Calculated properties

## zincblende CdTe [F-43m, no. 216]
r2SCAN results
volume per atom: 35.3 Å^3/atom
measured: volume 34.01 Å³/atom (diffraction)

## 4Hc-TaSe2
r²SCAN+D3(BJ) results
calculated band gap: 0.00 eV
measured: TaSe2 (phase not stated): band gap 0 eV (a metal, no gap)

## RuAs4 [P2_1/c, no. 14], (100)-plane biaxial strain: +2%
LAK results
remark: doubtful: the k-points may have missed a band edge, or a crossing of bands
calculated min. direct gap: 0.788 eV

## cubic ZrC
LDA results
volume per atom: 12.5 Å^3/atom
measured: volume 12.98 Å³/atom (298 K, diffraction)

## Ag3Sn4 [I4/mmm, no. 139], using the Ag3In4 cell parameters
r2SCAN results
DOS near E_F (about ±0.2 eV): 0.439 states/eV per atom

## Ni3Fe [R-3m], +1% biaxial strain in the (11-20) plane, other dimensions held
PBEsol results
total magnetic moment per atom: 1.08 μB/atom
measured: unstrained Ni3Fe (Cu3Au type, Pm-3m): saturation moment per atom 1.2 μB (ordered, approximate)

## NaSc2FeO6 [R-3]
SevenNet-l3i5 (machine-learned potential) results
volume per atom: 12.3 Å^3/atom

## BiI3, freestanding sheet
r2SCAN results
electron band mass: 0.48 m0